{"compound": "TiCrCo₄", "space_group": "F-43m, no. 216", "system": "under biaxial strain of -1.5% in the (001) plane", "method": "GGA-PBE", "mean density of states in a window of roughly ±0.2 eV centred on E_F [states/eV per atom]": 1.436, "spin polarization near E_F [%]": -12.10, "highest spin magnetic moment among all atomic sites [μB]": 2.331, "strain energy per atom [meV per atom]": 4.721, "average in-plane stress (σ_xx + σ_yy)/2 (tensile > 0) [GPa]": -4.068}
{"compound": "Fe₃NiB₂", "space_group": "Fmm2, no. 42", "method": "GGA-PBEsol", "longest Fe–X distance (X = first-shell neighbor) [Å]": 2.657}
{"compound": "Ni2AuSb", "space_group": "Fm-3m", "method": "BLYP", "atomic volume [Å3/atom]": 16.4}
{"compound": "ordered InP₀.₅As₀.₅", "space_group": "P-4m2, no. 115", "system": "under biaxial strain of -1% in the (110) plane", "method": "PET-OMAD-S (machine-learned potential)", "remark": "without LO-TO splitting", "highest optical phonon frequency at Γ [cm-1]": 302}
{"compound": "BaTi₂HfO₆", "space_group": "R32, no. 155", "system": "pressure: 3 GPa", "method": "GGA-PBEsol", "unit-cell parameter a [Å]": 5.559, "lattice parameter c [Å]": 13.16, "calculated density [g/cm³]": 7.180, "nearest-neighbor distance averaged over all atoms [Å]": 2.018, "distance from hafnium to the closest atom in its first coordination shell [Å]": 2.024, "longest Hf–X distance (X = first-shell neighbor) [Å]": 2.024}
{"compound": "La₃Y₃TaNbS₁₄", "space_group": "P1, no. 1", "method": "GGA-PBEsol", "remark": "doubtful", "reciprocal of the direction-averaged inverse hole effective mass [mₑ]": 1.605}
{"compound": "In₂B₄Sb₃P₃", "space_group": "Amm2, no. 38", "method": "PET-OMat-S (machine-learned potential)", "remark": "doubtful: it includes the strain energy of another functional's geometry", "E_form [eV atom⁻¹]": 0.30}
{"compound": "ordered Hf₀.₅Zr₀.₅O₂", "space_group": "P-4m2, no. 115", "system": "+3% uniaxial deformation along [001]", "lab value": "Hf0.5Zr0.5O2 (orthorhombic Pca2_1 (ferroelectric), Pca21): static permittivity = 32 (film, 10 nm, 300 K, capacitance-electric field measurement)", "method": "GGA-PBE", "static dielectric constant κ": 137.6}
{"compound": "Ba2ZrSnO6", "space_group": "P4/mmm", "method": "SevenNet-0 (machine-learned potential)", "atomic volume [Å3/atom]": 15.0}
{"compound": "Al₃Te₂S", "space_group": "P-3m1, no. 164", "method": "r2SCAN meta-GGA", "E_form [eV atom⁻¹]": -0.27}
{"compound": "BiCl₃", "system": "2D sheet", "method": "WC", "remark": "doubtful: it includes the strain energy of another functional's geometry", "E_form [eV atom⁻¹]": -1.02}
{"compound": "ordered In₀.₇₅Ga₀.₂₅Sb", "space_group": "R3m, no. 160", "method": "PET-OMat-S (machine-learned potential)", "lowest Γ-point phonon frequency excluding acoustic modes (imaginary reported as negative) [cm-1]": 21.75}
{"compound": "Ca3Zn4P4", "space_group": "Immm", "system": "on the lattice of Ca3Zn4As4", "method": "GGA-PBEsol", "nearest-neighbor distance averaged over all atoms [Å]": 2.625, "mean first-shell distance ⟨R⟩ for the P site [Å]": 2.727}
{"compound": "ordered Ge₀.₂₅Si₀.₇₅", "space_group": "R3m, no. 160", "system": "pressure: 4 GPa", "method": "B3PW91", "calculated minimum direct band gap [eV]": 2.415}
{"compound": "C15 ZrV₂", "space_group": "Fd-3m, no. 227", "lab value": "density = 6.4 g/cm³, a = 7.43 Å (diffraction)", "method": "GGA-PBEsol", "calculated density [g/cm³]": 6.721, "nearest-neighbor distance averaged over all atoms [Å]": 2.712, "unit-cell parameter a [Å]": 7.254, "average distance from the V site to its 6 nearest neighbors [Å]": 2.565}
{"compound": "ordered Ba₀.₅Sr₀.₅ZrO₃", "space_group": "Fm-3m, no. 225", "system": "+1.12% shear, axes [110] and [001]", "method": "PET-OMAD-S (machine-learned potential)", "strain energy per atom [meV per atom]": 0.428, "shear stress τ [GPa]": 0.846}